Q: What does HSE06+D3 give for Se2 Tl1 Y1 [R$\bar{3}$m]?
A: The theoretical least direct gap is 2.57 eV, the theoretical band gap with spin-orbit coupling is 1.54 eV, the density is 6.81 g/cm³ and the energy above competing phases is -44 meV/atom.
In experiments on Se2 Tl1 Y1 (monoclinic), the density is 6.34 g/cm³ (X-ray).

Q: What does HSE06 give for O3 Rb1 U1 [Pm$\bar{3}$m]?
A: The theoretical least direct gap is 3.76 eV.

Task: estimate the r2SCAN+rVV10 result for cubic perovskite CsCdF3 [Pm-3m].
Answer: theoretical least direct gap 5.43 eV

Task: estimate the HSE06 result for Ce2 Mo3 O12 [P$\bar{4}$2$_1$m].
Answer: theoretical least direct gap 2.70 eV and theoretical band gap with spin-orbit coupling 2.66 eV

Task: estimate the HSE06 result for Hf1 O3 Pb1 [Pnma].
Answer: theoretical least direct gap 3.38 eV
Measurements on Hf1 O3 Pb1 (perovskite, Pbam) find a band gap of 3.4 eV (optical measurement).

Q: What does HSE06 give for wolframite-type GaTaO4 [P2/c]?
A: The theoretical least direct gap is 5.38 eV and the theoretical band gap with spin-orbit coupling is 5.17 eV.
Experimentally, GaTaO4 (P2/c) has a band gap of 4.61 eV (powder, diffuse reflectance).

Q: What does HSE06 give for Al1 C1 N1 Si1 [P3m1]?
A: The theoretical least direct gap is 4.21 eV.

Task: estimate the r2SCANh result for Na1 O21 S1 V5 Zn5 [P1].
Answer: theoretical least direct gap 3.80 eV, density 4.06 g/cm³ and energy above competing phases 33 meV/atom

Task: estimate the HSE06 result for Mo1 O14 Ta2 Ti2 Zr1 [P2$_1$/m].
Answer: theoretical least direct gap 3.32 eV

Task: estimate the r2SCAN+U result for Cu1 Fe3 O6 [R3].
Answer: theoretical least direct gap 0.93 eV

Q: What does HSE06 give for Au1 Ga1 S2 [Ibam]?
A: The theoretical least direct gap is 1.45 eV and the theoretical band gap with spin-orbit coupling is 1.32 eV.

Task: estimate the HSE06 result for Cu2Ga2TeS3 [C2].
Answer: theoretical least direct gap 1.77 eV and theoretical band gap with spin-orbit coupling 1.73 eV

Q: What does r2SCAN give for Mn5 O4 [Cm]?
A: The theoretical least direct gap is 0.38 eV.

Q: What does HSE06 give for Ca3Ta4O13 [R3m]?
A: The theoretical least direct gap is 4.71 eV, the density is 6.15 g/cm³ and the energy above competing phases is 120 meV/atom.

Q: What does r2SCAN+U give for CuMoO$_4$-III [P$\bar{1}$]?
A: The theoretical least direct gap is 1.34 eV.

Q: What does HSE06 give for Ba2 Ga1 Nb1 O6 [Fm$\bar{3}$m]?
A: The theoretical least direct gap is 4.94 eV, the theoretical band gap with spin-orbit coupling is 4.91 eV, the density is 6.81 g/cm³ and the energy above competing phases is 15 meV/atom.